{"compound": "intermetallic Rh5Co", "space_group": "#164", "system": "+1% biaxial strain in the (0001) plane, other dimensions held", "method": "BEEF-vdW", "net magnetic moment [μB/atom]": 0.34}
{"compound": "nickel germanide (Ni5Ge)", "space_group": "#65", "method": "DFT-r2SCAN", "net magnetic moment [μB/atom]": 0.31}
{"compound": "Cs2LiMnCl6", "space_group": "Fm-3m", "method": "DFT-PBEsol", "net magnetic moment [μB/atom]": 0.40}
{"compound": "gadolinium niobium oxide (GdNbO4)", "space_group": "#15", "method": "mBEEF", "net magnetic moment [μB/atom]": 1.17}
{"compound": "manganese rhodium antimonide (Mn2Rh3Sb)", "space_group": "#164", "system": "+3% biaxial strain in the (0001) plane", "method": "AM05", "net magnetic moment [μB/atom]": 1.58}
{"compound": "intermetallic Hf2CoPd9", "space_group": "#123", "method": "DFT-r2SCAN", "net magnetic moment [μB/atom]": 0.25}
{"compound": "intermetallic PtNi", "space_group": "#59", "method": "DFT-PBEsol", "net magnetic moment [μB/atom]": 0.54, "lab value": "Ni0.5Pt0.5 (alloy, Fm-3m): saturation moment per atom = 0.22 μB (average moment per atom)"}
{"compound": "vanadium platinum boride (V2Pt6B)", "space_group": "#225", "method": "DFT (LDA)", "net magnetic moment [μB/atom]": 0.55}
{"compound": "manganese bismuth oxide (MnBiO3)", "space_group": "#221", "method": "SCAN", "net magnetic moment [μB/atom]": 0.76, "lab value": "MnBiO3 (monoclinic perovskite, C2/c): saturation moment per atom = 0.72 μB"}
{"compound": "alpha-Fe2O3", "space_group": "R-3c", "system": "at 2.5 GPa", "method": "HSE12s", "remark": "doubtful: the result may owe much to the strain of another method's geometry", "net magnetic moment [μB/atom]": 0.40, "lab value": "Fe2O3 (α (hematite), R-3c) at ambient pressure: saturation moment per atom = 0.002 μB (in a saturating field, along perpendicular to [111], weak ferromagnetic moment of canted antiferromagnet)"}
{"compound": "nickel manganese sulfide (NiMn2S4)", "space_group": "#12", "method": "DFT-PBEsol", "remark": "not the ground state", "net magnetic moment [μB/atom]": 0.28}
{"compound": "Fe4IrAl5", "space_group": "P4/mmm", "method": "DFT-r2SCAN", "net magnetic moment [μB/atom]": 0.30}
{"compound": "intermetallic CeScNi2Bi2", "space_group": "#115", "method": "DFT-r2SCAN", "net magnetic moment [μB/atom]": 0.16}
{"compound": "intermetallic MnCu14Sn", "space_group": "#123", "method": "mTASK", "net magnetic moment [μB/atom]": 0.29}
{"compound": "zinc chromium nickel oxide (Zn5CrNi2O8)", "space_group": "#123", "method": "HSEsol", "net magnetic moment [μB/atom]": 0.47}
{"compound": "vanadium tin selenide (VSn2Se6)", "space_group": "#12", "system": "+1% uniaxial strain along [010]", "method": "MS-PBEl", "net magnetic moment [μB/atom]": 0.13}